Calculated properties

According to LDA, Ti2SiGe (Pmmm, no. 47) (strained +4.5% in shear between [010] and [001]) has a theoretical band gap of 0.0 eV.
In experiments on unstrained ZnCd2Se3 (alloy, P63mc), the band gap is 1.99 eV (295 K, photoluminescence). According to LDA, ZnCd2Se3 (I-4m2, no. 119) (+1% biaxial strain parallel to (001)) has a theoretical band gap of 0.5 eV.
According to HSE06@PBE, SnSi4Ge5 (I-4, no. 82) has a theoretical band gap of 1.1 eV.
At the GGA-PBEsol level, MgNa2Se2 (Ibam, no. 72) (under uniaxial strain of -2.4% in the [001] direction) shows a theoretical band gap of 2.1 eV.
According to PW91, ZnCdTe2 (P-4m2, no. 115) (-3% biaxial strain parallel to (001)) has a theoretical band gap of 0.7 eV.
At the GW (G0W0 from PBE) level, Ca2BaPAs (P4mm, no. 99) (+1.6% biaxial strain parallel to (100)) shows a theoretical band gap of 2.3 eV.
According to GGA-PBE, Ti4NbZr3Si8 (Pmm2, no. 25) (+1.6% biaxial strain parallel to (010)) has a theoretical band gap of 0.0 eV.
In experiments on YTaO4 (phase not stated), the optical gap is 5.2 eV (luminescence excitation spectrum). At the GW (G0W0 from PBE) level, yttrium orthotantalate (P-4m2, no. 115) shows a theoretical band gap of 3.8 eV.
In experiments on CuScO2 (R-3m), the optical gap is 3.88 eV (3-layer polytype, powder, UV-vis absorption spectra). According to WC, delafossite copper scandium oxide (R-3m, no. 166) has a theoretical band gap of 2.3 eV.
Measurements on unstrained MgO (Fm-3m) find a band gap of 7.8 eV. According to GGA-PBEsol, wurtzite magnesium monoxide (P6_3mc, no. 186) (+2% biaxial strain parallel to (11-20)) has a theoretical band gap of 3.3 eV.
At the GGA-PBEsol level, WRb2Cl6 (Fm-3m, no. 225) (in the unit cell of Rb2WBr6) shows a theoretical band gap of 0.0 eV.
At the HSE06@PBE level, ZnMgF4 (I4_1/amd, no. 141) shows a theoretical band gap of 6.6 eV.
At the GGA-PBEsol level, a sheet of CdTiCl6 shows a theoretical band gap of 2.0 eV.
At the rSCAN level, Fe2Mn (C2/m, no. 12) (remark: doubtful) shows a theoretical band gap of 0.0 eV.
At the HSE06@PBE level, Mg2Na4SeS3 (Pmm2, no. 25) shows a theoretical band gap of 3.5 eV.
As measured, Pb2ScNbO6 (alloy, Pm-3m) has a band gap of 3.2 eV (optical absorption edge). At the GGA-PBE level, PSN (P4/mmm, no. 123) shows a theoretical band gap of 1.5 eV.
According to GGA-PBEsol, GeSi2N4 (Imma, no. 74) (under biaxial strain of +1.6% in the (001) plane, other dimensions fixed) has a theoretical band gap of 1.7 eV.
According to HSE06, Pb6S3SeTe2 (P3m1) has a theoretical band gap of 1.3 eV.
At the PBE+SOC level, Ga3PAs2 (P6_3mc, no. 186) shows a theoretical band gap of 0.7 eV.
According to r²SCAN, WTa4N5 (P-6m2, no. 187) (under uniaxial strain of +1% in the [0001] direction) has a theoretical band gap of 0.0 eV.
According to WC, Ga3InP4 (P-4m2, no. 115) (in the unit cell of InGa3As4) has a theoretical band gap of 0.4 eV.
According to GGA-PBE, SnGeO4 (Cmmm, no. 65) (-1.5% biaxial strain parallel to (010)) has a theoretical band gap of 1.0 eV.
According to PBE+U, Y2FeAlO6 (Fm-3m) (at 5 GPa) has a theoretical band gap of 1.9 eV.
At the vdW-DF2 level, WTi4N5 (Immm, no. 71) shows a theoretical band gap of 0.0 eV.
At the AM05 level, Au2KRb (Fm-3m, no. 225) (pressure: 2 GPa) shows a theoretical band gap of 0.0 eV.
Experiment gives MgWO4 (P2/c) a band gap of 4.06 eV (wolframite, direct, optical absorption). At the LDA level, wolframite-type magnesium wolframate shows a theoretical band gap of 3.3 eV.
Experiment gives GeS0.25Se0.75 (alloy, Pnma) a band gap of 1.27 eV (nanostructure, diffuse reflectance). At the LDA level, Ge4SSe3 (Pm) shows a theoretical band gap of 0.7 eV.
According to HSE06@PBE, ZrHfSr2O6 (P4/mmm, no. 123) (pressure: 20 GPa) has a theoretical band gap of 5.6 eV.
According to HSE06@PBE, lithium hexafluoroarsenate(V) (R-3, no. 148) (under biaxial strain of +3% in the (10-10) plane, other dimensions fixed) has a theoretical band gap of 7.3 eV.
According to WC, Hf3Zr2C5 (C2/m) has a theoretical band gap of 0.0 eV.
At the GGA-PBE level, Hf2CaBaO6 (P4/mmm, no. 123) shows a theoretical band gap of 3.7 eV.
According to GGA-PBE, Sn6Ni2Co (P-3m1, no. 164) has a theoretical band gap of 0.0 eV.